DFT results

Task: estimate the PBEsol+D3(BJ) result for Bi replacing Se (3-fold site) in triclinic ordered Sb2Se1.5Te1.5 [P-1] (1-in-9 replacement) (remark: doubtful: it includes the strain energy of another functional's geometry).
Answer: substitutional energy 0.6 eV

Task: estimate the SevenNet-l3i5+D3(BJ) (machine-learned potential) result for Al substituting for Si in CrSiTe3 [R-3] (1 in 6).
Answer: substitutional energy -0.3 eV

Task: estimate the PBEsol result for calcite-type CdCO3.
Answer: electron effective mass m* 0.58 m₀

Task: estimate the AM05 result for a (11-20)-oriented trigonal HgTiN2 surface [P3m1] (film thickness 3.4 Å).
Answer: surface energy γ 1.2 J/m^2

Task: estimate the PBE+D3(BJ) result for monoclinic SnPtSe4 [P2/m] (remark: doubtful).
Answer: mean density of states in a window of roughly ±0.2 eV centred on EF 0.089 states/eV per atom

Task: estimate the PBEsol result for rhombohedral VCoNiSi3 [R3m].
Answer: unit-cell parameter a 3.779 Å and unit-cell parameter c 18.75 Å

Task: estimate the PBE result for a (11-20)-oriented rhombohedral ordered Ga0.25Al0.75P0.25As0.75 surface [R3m] (film thickness 6.0 Å).
Answer: electron affinity 5.0 eV

Q: What does PBE give for a (001)-oriented slab of NiSi (~11 Å thick, outermost Ni replaced by Pd)?
A: The mean density of states in a window of roughly ±0.2 eV centred on EF is 0.321 states/eV per atom.

Task: estimate the MACE-MPA-0 (machine-learned potential) result for Ga3PAsSb [P3m1].
Answer: formation energy -0.3 eV atom⁻¹

Q: What does rSCAN give for Zr replacing Sc in trigonal Sc2Ge2S5 [P-3m1] (1-in-8 replacement) (remark: doubtful)?
A: The net spin magnetization integrated over the cell is 0.984 Bohr magnetons and the highest spin magnetic moment among all atomic sites is 0.275 Bohr magnetons.

In the lab, HfO2 (phase not stated) shows an electron affinity of 2.7 eV.
Q: What does PBE0@PBE give for a (1 0 0)-oriented t-HfO2 surface (film thickness 8.8 Å)?
A: The electron affinity is 1.0 eV.

Q: What does EAM (force field) give for a (0 0 1)-oriented monoclinic TiW surface [P21/m] (film thickness 20.5 Å)?
A: The surface energy γ is 1.6 J/m^2.

Q: What does PBE give for Sn replacing Al (11-fold site) in trigonal Ti2NbAl3 [P-3m1] (1-in-18 replacement) (remark: doubtful: it includes the strain energy of another functional's geometry)?
A: The substitutional energy is 0.5 eV.

Task: estimate the PBEsol result for TaNbSi2C4 [P3m1].
Answer: unit-cell parameter a 3.202 Å and unit-cell parameter c 10.96 Å

Experiment gives bulk NbSi2 (P6222) a band gap of 0 eV (a metal, no gap).
Task: estimate the LDA result for the (0001) surface of C40 NbSi2 [P6422] (17.5 Å film).
Answer: computed energy gap 0.0 eV

Q: What does PBE0@PBE give for an isolated sheet of orthorhombic ordered W0.5Mo0.5Se2 [Pmmn] (1-layer)?
A: The electron affinity is 3.0 eV.

Task: estimate the AM05 result for orthorhombic FeTeS [Pmn21].
Answer: formation energy -0.3 eV atom⁻¹

Q: What does PBEsol give for the (11-20) surface of MgMnMo2N4 [P-3m1] (7.1 Å film) (remark: doubtful)?
A: The highest spin magnetic moment among all atomic sites is 2.603 Bohr magnetons.

In the lab, bulk MgTe (β, wurtzite, P63mc) shows a band gap of 3.49 eV (direct).
Q: What does GLLB-SC give for a (10-10)-oriented wurtzite MgTe surface [P63mc] (film thickness 16.0 Å)?
A: The computed energy gap is 4.5 eV.

Task: estimate the LDA (VWN) result for an isolated sheet of rhombohedral CrBr3 (2-layer slab).
Answer: magnetization M 0.8 μB per atom

Q: What does WC give for tetragonal ordered W0.25Mo0.75GeSi [P4mm]?
A: The mean density of states in a window of roughly ±0.4 eV centred on EF is 0.185 states/eV per atom.

Task: estimate the PBEsol result for Zr replacing Sn in a sheet of SnSe2 (1-in-12 replacement).
Answer: unit-cell parameter a 3.795 Å, z_max − z_min of the atomic positions 3.202 Å, average nearest-neighbor distance at the 6-coordinate dopant site 2.704 Å and relative change in area per atom -0.114 %

Task: estimate the PET-OMat-S (machine-learned potential) result for N replacing C in rock salt SiC [Fm-3m] (1-in-27 replacement).
Answer: substitutional energy -2.0 eV

When RbLuO2 (R-3m) is measured, a = 3.4, c = 19.1 Å (α-NaFeO2 type).
Task: estimate the r²SCAN result for rhombohedral RbLuO2 [R-3m].
Answer: unit-cell parameter a 3.411 Å and unit-cell parameter c 19.48 Å

Q: What does r²SCAN give for a (1 1 0)-oriented tetragonal Fe2CoNi surface [P4/mmm] (film thickness 4.0 Å) (remark: doubtful: it includes the strain energy of another functional's geometry)?
A: The surface energy γ is 2.0 J/m^2.

Task: estimate the AM05 result for the (010) surface of Cu2NiSn [P21/m] (4.3 Å film).
Answer: surface energy γ 1.4 J/m^2

Task: estimate the revTPSS result for an isolated sheet of GeSb2STe3 (remark: doubtful).
Answer: electron affinity 4.7 eV

Q: What does PBEsol give for a (0001)-oriented beta-Ge3N4 surface [P63/m] (film thickness 4.6 Å)?
A: The IP is 6.1 eV.

Experimentally, TiO2 (rutile, P42/mnm) has a mean surface energy of 2.2 J/m² (surface enthalpy).
Q: What does LDA give for a (1 1 0) slab of TiO2(B) [C2/m] (film thickness 10.6 Å)?
A: The surface energy γ is 0.9 J/m^2.

Q: What does PBE0@PBE give for a neutral Sn-on-Hf antisite in HfSnO4 [Cmmm] (24-atom cell)?
A: The computed largest gap near EF is 4.402 eV and the computed energy gap between occupied and unoccupied states is 4.402 eV.

Q: What does PET-OMAD-S (machine-learned potential) give for a (1 0 0)-oriented orthorhombic CsCNS surface [Pnma] (film thickness 12.3 Å)?
A: The surface energy γ is 0.1 J/m^2.

Task: estimate the HSE06@PBE result for rhombohedral BiSbSeTe2 [R3m].
Answer: computed lowest direct bandgap 0.454 eV